{"formula": "Y3Ru2In", "sg": "#123", "case": "(110) biaxial strain, ε = +2%", "xc": "HSE06", "V/N [A^3/atom]": 22.3}
{"formula": "barium aluminate", "sg": "#40", "measured": "BaAl2O4 (P6322): volume 14.88 Å³/atom (diffraction)", "xc": "rigid-ion Morse (force field)", "V/N [A^3/atom]": 14.5}
{"formula": "beryllium oxide", "sg": "#176", "case": "pressurized to 1.5 GPa", "measured": "BeO (P63mc) at ambient pressure: volume 6.90 Å³/atom (diffraction)", "xc": "Tersoff (force field)", "V/N [A^3/atom]": 9.3}
{"formula": "Ba2TaSnO6", "sg": "#123", "case": "-1.5% [110] uniaxial strain", "xc": "MACE-MPA-0 (machine-learned potential)", "V/N [A^3/atom]": 14.9}
{"formula": "CsRbTl2Hg2S4", "sg": "#3", "case": "(001) biaxial strain, ε = +0.5%", "xc": "PBEsol", "V/N [A^3/atom]": 33.5}
{"formula": "NbCu5", "sg": "#216", "xc": "PBEsol", "V/N [A^3/atom]": 12.5}
{"formula": "bct silicon", "sg": "#139", "measured": "Si (Fd-3m): volume 20.02 Å³/atom (298 K, diffraction)", "xc": "LDA", "V/N [A^3/atom]": 20.9}
{"formula": "Sc3GeC", "sg": "Pm-3m", "xc": "mBEEF", "V/N [A^3/atom]": 17.7}
{"formula": "Zn2GeSiSbAs3", "sg": "#1", "xc": "PBEsol", "V/N [A^3/atom]": 23.2}
{"formula": "TiSiTe", "sg": "#129", "xc": "vdW-DF3-opt2", "remark": "doubtful: it relaxed to a cell whose proportions differ from the given one's by over 8%", "V/N [A^3/atom]": 19.9}
{"formula": "TiCrRu5Ir", "sg": "#38", "xc": "r2SCAN", "V/N [A^3/atom]": 13.6}
{"formula": "calomel (mercurous chloride)", "measured": "volume 27.35 Å³/atom (diffraction)", "xc": "PBEsol+D3(BJ)", "V/N [A^3/atom]": 25.2}
{"formula": "BaLaPd2P2", "sg": "#164", "case": "pressurized to 1.5 GPa", "xc": "PET-MAD-S 1.6 (machine-learned potential)", "V/N [A^3/atom]": 22.2}
{"formula": "BaPtO3", "sg": "Cmcm", "xc": "PBEsol", "V/N [A^3/atom]": 13.4}
{"formula": "ZrPt2Ge3", "sg": "#6", "xc": "PET-OMat-S (machine-learned potential)", "remark": "doubtful: it relaxed to a cell whose proportions differ from the given one's by over 8%", "V/N [A^3/atom]": 19.7}
{"formula": "Al2PSb", "sg": "#160", "xc": "r2SCAN", "V/N [A^3/atom]": 24.8}